Computed values

formula; symmetry; system; theory; volume [Å³/atom]; experiment
In4As3P; P-43m, #215; -; r²SCAN; 27.8; -
α-Sn; Fd-3m, #227; under uniaxial strain of +0.8% in the [001] direction; GGA-PBEsol; 34.8; unstrained Sn (Fd-3m): volume 34.19 Å³/atom (diffraction)
Ge2BiSb3Se8; C222, #21; -; GGA-PBEsol; 25.7; -
HfSr2GeO6; Fm-3m, #225; -; r²SCAN; 12.3; -
Fe8Co7Ni; P4/mmm; at 6 GPa; MEAM (force field); 11.3; -
cubic double perovskite AlSr2SbO6; -; -; LAK; 11.9; -
PbTiO3; R3m; -; GGA-PBE; 13.0; PbTiO3 (P4mm): volume 12.62 Å³/atom (298 K, diffraction)
RuMoSi; F-43m, #216; -; GGA-PBEsol; 15.9; -